Computed values

Compound; Symmetry; System; Theory; Remark; Result; experiment
rhombohedral PdNiSi₄; R3̄m, No. 166; -; OFR2; -; mean atomic volume 14.5 A^3/atom; -
tetragonal TiB; I4₁/amd, No. 141; -; PBEsol+DMFT; -; calculated E_gap 0.00 eV; TiB (Pnma): band gap 0 eV (a metal, no gap)
TlLaTe2; R3m; -; WC; -; electron effective mass 0.51 m₀; -
tetragonal PbGaAlO₄; P4/nbm, No. 125; -; MACE-MPA-0 (machine-learned potential); without LO-TO splitting; ω_max(Γ) 746 cm⁻¹; -
trigonal BaPbBO₃Br; P3, No. 143; -; r2SCAN; -; "hole effective mass (harmonic mean over directions) 2.207 m₀; ω_max(Γ) of the simulation cell 1219 cm⁻¹"; -
Zn4SeS2Te; Cm; +3.6% uniaxial strain along [100]; PBEsol; -; "total energy per atom referenced to zero strain 6.860 meV/atom; uniaxial stress (+ tensile, − compressive) 2.801 GPa"; -
SnSiC; Imm2; -; r2SCAN; -; "theoretical density 5.130 g/cm^3; mean distance to the closest neighbouring atom 2.149 angstrom; a 3.516 angstrom; lattice parameter b 3.694 angstrom; length of lattice vector c 15.83 angstrom; mean distance between the Sn site and its first-shell neighbors 2.208 angstrom"; -
monoclinic NaLa₂RbTe₄; P2/m, No. 10; -; MACE-MPA-0 (machine-learned potential); -; bulk modulus B0 25 GPa; -
cubic TiNbZn₄; F4̄3m, No. 216; -; MACE-MPA-0 (machine-learned potential); -; bulk modulus B0 135 GPa; -
tetragonal AgCuTl₂S₄; I4̄2m, No. 121; +3.6% biaxial strain in the (001) plane, other dimensions held; r2SCAN; -; lowest zone-centre optic mode frequency (negative when imaginary) 46.27 cm⁻¹; -
tetragonal Ga₂Te₃; I4₁md, No. 109; +1.5% biaxial strain in the (001) plane, other dimensions held; optPBE-vdW; -; "total energy per atom referenced to zero strain 2.721 meV/atom; mean in-plane stress σ∥ (positive = tensile) 0.795 GPa"; -
tetragonal Sr₂ZnTe₂F₂; P4̄m2, No. 115; +2.4% biaxial strain in the (100) plane; LDA; -; calculated E_gap 1.18 eV; -
tetragonal Y₂O₂Te; I4/mmm, No. 139; -0.8% uniaxial strain along [100]; SCAN0; -; calculated Eg (direct) 4.043 eV; -
rutile SnO₂; -; +2.4% shear strain between [001] and [110]; HISS; -; lowest zone-centre optic mode frequency (negative when imaginary) 139.5 cm⁻¹; -
Heusler TiCo2Al; Fm-3m; +2% uniaxial strain along [110], other dimensions held; PBEsol; -; "electronic DOS in a window of about ±0.2 eV centered on the Fermi energy 0.477 states/eV per atom; Fermi-surface average of vF 3.023 10⁵ m/s; spin polarization near the Fermi level 62.77 %; maximum spin magnetic moment on a single atom 0.589 Bohr magnetons; total energy per atom referenced to zero strain 4.956 meV/atom; uniaxial stress (+ tensile, − compressive) 6.611 GPa"; unstrained TiCo2Al (Fm-3m): ordered moment 0.35 μB (for Co)
trigonal SrNiSeO₆; P312, No. 149; -; B3PW91; -; calculated E_gap 3.32 eV; -
wolframite-type MgWO₄; -; +1.6% biaxial strain in the (001) plane; PBEsol; -; low-frequency dielectric constant 14.1; unstrained MgWO4 (P2/c): static permittivity 18 (298 K, eps22 component, 5-500 kHz)
tetragonal RbScO₂; I4̄2d, No. 122; -; HSEsol; -; calculated E_gap 5.02 eV; -
tetragonal TiV₂Sb; P4₂/mmc, No. 131; -; optB88-vdW; -; electronic DOS in a window of about ±0.2 eV centered on the Fermi energy 1.409 states/eV per atom; -
GaAl3As3Sb; Cm; -; r2SCAN; -; ΔHf -0.49 eV/atom; -
orthorhombic ordered Al₀.₅Ga₀.₅O; Imm2, No. 44; -; r2SCAN+D3(BJ)-ATM; -; ω_max(Γ) of the simulation cell 751.3 cm⁻¹; -
chalcopyrite AgAlSe₂; -; -; PBEsol; -; "modulus of rigidity (Hill average) 18.29 GPa; Hill Young's modulus EH 49.97 GPa; second-order elastic constant C11 80.55 GPa; second-order elastic constant C12 54.70 GPa; second-order elastic constant C13 54.05 GPa; second-order elastic constant C33 73.02 GPa"; -
LaZnGe; P-6m2; -; PBEsol; -; "electronic DOS in a window of about ±0.4 eV centered on the Fermi energy 0.649 states/eV per atom; ω_max(Γ) of the simulation cell 242.8 cm⁻¹"; -
tetragonal ordered In₀.₆Al₀.₄P; I4̄m2, No. 119; -; PBEsol+D3; doubtful: it includes the strain energy of another functional's geometry; ΔHf -0.33 eV/atom; -